DFT results

formula; symmetry; method; remark; calculated E_g^G₀W₀ [eV]; measured
SrNb2O4; No. 57; G₀W₀@r2SCAN; -; 1.89; -
LaGaSe2; No. 6; G₀W₀@r2SCAN; -; 1.08; -
TlDyTe4; P4/nbm; G₀W₀@r2SCAN; 4f levels left out; 0.74; -
wurtzite gallium nitride; No. 186; G₀W₀@r2SCAN; -; 3.51; band gap = 3.45 eV (298 K, direct)
germanium selenide; No. 63; G₀W₀@r2SCAN; -; 0.75; GeSe (orthorhombic, Pnma): band gap = 1.14 eV (single crystal)
As4Te3Se3; No. 8; G₀W₀@r2SCAN; -; 0.54; As2Se1.5Te1.5 (alloy, amorphous): optical gap = 0.94 eV (optical absorption edge)
potassium tellurite; No. 147; G₀W₀@r2SCAN; -; 6.21; -
Mg3TiO2(BO3)2; No. 26; G₀W₀@r2SCAN; -; 5.33; -
calcium metaniobate; No. 200; G₀W₀@r2SCAN; -; 3.41; -
GeTe2; Fdd2; G₀W₀@r2SCAN; -; 1.47; GeTe2 (phase not stated): optical gap = 0.82 eV (film, annealed at 100 °C, partly crystallised, Tauc plot)
Rb2LiYF6; No. 225; G₀W₀@r2SCAN; -; 11.57; -
La3YO6; No. 148; G₀W₀@r2SCAN; -; 6.16; -
rubidium tetraperoxomolybdate(VI); No. 14; G₀W₀@r2SCAN; -; 4.52; -
Ga3AlO6; R-3; G₀W₀@r2SCAN; -; 6.17; Al0.5Ga1.5O3 (alloy, monoclinic beta, C2/m): band gap = 5.15 eV (film, XPS energy loss onset)
BaLaAlO4; No. 19; G₀W₀@r2SCAN; -; 7.04; -
Al4CON2; I-42m; G₀W₀@r2SCAN; -; 3.70; -
AgTaWO6; No. 146; G₀W₀@r2SCAN; -; 3.30; -
Ge2P2S6; No. 148; G₀W₀@r2SCAN; -; 2.25; -
Nd3NS3; Pnma; G₀W₀@r2SCAN; 4f levels left out; 2.29; -
MgAs4; No. 92; G₀W₀@r2SCAN; -; 1.58; -
Mg4CdTe5; No. 156; G₀W₀@r2SCAN; -; 3.00; -
ZrSnO4; No. 65; G₀W₀@r2SCAN; -; 4.36; -
TlSmS2; No. 166; G₀W₀@r2SCAN; 4f levels left out; 2.75; -
zirconium molybdate; No. 12; G₀W₀@r2SCAN; -; 4.78; -